Formula & Symmetry & System & experimental value & Functional & Remark & Result \\
\hline
alpha-cristobalite germania & P4₁2₁2, No. 92 & substitutional gallium impurity at the germanium site, 25% Ga doping & - & GGA-PBEsol & - & lattice parameter a 5.019 Å; lattice parameter c 7.153 Å; mean dopant–neighbour distance over the 4 closest atoms 1.838 Å \\
beta-silicon nitride & - & substitutional oxygen impurity at the nitrogen site (site 2 of 2), substituted fraction x = 1/16 & - & GGA-PBE & doubtful & lattice parameter a 7.673 Å; lattice parameter c 2.948 Å \\
Li3Pb & Fm-3m & - & a = 6.687 Å (β-Li3Bi type, X-ray diffraction) & GGA-PBEsol & - & lattice parameter a 6.605 Å \\
Al₃AsP₂ & P3m1, No. 156 & substitutional tellurium impurity at the phosphorus site (site 1 of 2), substituted fraction x = 1/18 & - & r²SCAN & - & lattice parameter a 3.932 Å; lattice parameter c 9.625 Å; mean dopant–neighbour distance over the 4 closest atoms 2.666 Å; ΔV/V (per-atom volumes) 1.024 % \\
NbAlN₂ & R3̄m, No. 166 & - & - & r²SCAN & - & lattice parameter a 2.897 Å; lattice parameter c 15.65 Å; mass per unit volume 6.476 g/cm^3; mean NN distance 2.070 Å; smallest interatomic separation 2.014 Å \\
zinc thioaluminate (ZnAl₂S₄) & I4̄, No. 82 & substitutional germanium impurity at the aluminum site (site 1 of 2), 10% Ge doping & - & r²SCAN & - & lattice parameter a 5.327 Å; lattice parameter c 10.38 Å; mean dopant–neighbour distance over the 4 closest atoms 2.407 Å; ΔV/V (per-atom volumes) 1.083 % \\
ZnK₃H₅ & I4/mcm, No. 140 & - & a = 7.582, c = 11.167 Å (diffraction) & GGA-PBEsol & - & lattice parameter a 7.347 Å; lattice parameter c 10.99 Å \\
Ti3AlC2 & P63/mmc & - & a = 3.079, c = 18.589 Å (polycrystal, Rietveld refinement) & r²SCAN & - & lattice parameter a 3.069 Å; lattice parameter c 18.63 Å \\
AlGa₃InAs₅ & Cm, No. 8 & substitutional iron impurity at the gallium site (site 2 of 3), substituted fraction x = 1/9 & - & GGA-PBE & - & lattice parameter a 7.127 Å; unit-cell edge length b 4.117 Å; lattice parameter c 16.97 Å; mean dopant–neighbour distance over the 4 closest atoms 2.417 Å; ΔV/V (per-atom volumes) -0.760 % \\
Sn₂ZrS₆ & P3̄m1, No. 164 & - & - & PBE+D3(BJ) & - & lattice parameter a 3.658 Å; lattice parameter c 17.33 Å \\
ZrHfAl₄C₅ & Cm, No. 8 & substitutional silicon impurity at the aluminum site (site 2 of 4), substituted fraction x = 1/12 & - & GGA-PBE & - & lattice parameter a 5.760 Å; unit-cell edge length b 3.326 Å; lattice parameter c 13.80 Å; mean dopant–neighbour distance over the 4 closest atoms 1.906 Å; ΔV/V (per-atom volumes) -1.083 % \\
WTaS₃Te & P3m1, No. 156 & - & - & rev-vdW-DF2 & - & lattice parameter a 3.339 Å; lattice parameter c 12.61 Å \\
Hf8C3N5 & P-1 & - & - & r²SCAN & - & lattice parameter a 3.178 Å; unit-cell edge length b 6.334 Å; lattice parameter c 10.03 Å \\
Nb₂LiNaO₆ & R3, No. 146 & substitutional fluorine impurity at the oxygen site (site 2 of 2), 8.33% F doping & - & GGA-PBEsol & - & lattice parameter a 5.264 Å; lattice parameter c 14.93 Å; average distance from the dopant site to its nearest neighbor 2.160 Å; ΔV/V (per-atom volumes) 0.857 % \\
Al₂In₃P₅ & I4̄m2, No. 119 & - & - & GGA-PBEsol & - & lattice parameter a 4.035 Å; lattice parameter c 28.54 Å; mass per unit volume 3.954 g/cm^3; mean NN distance 2.457 Å; smallest interatomic separation 2.389 Å \\
La2Y2N3F3 & Pm & - & - & GGA-PBE & - & lattice parameter a 6.494 Å; unit-cell edge length b 3.733 Å; lattice parameter c 7.144 Å; mass per unit volume 5.327 g/cm^3; mean NN distance 2.333 Å; conventional unit cell angle β 93.31 degrees \\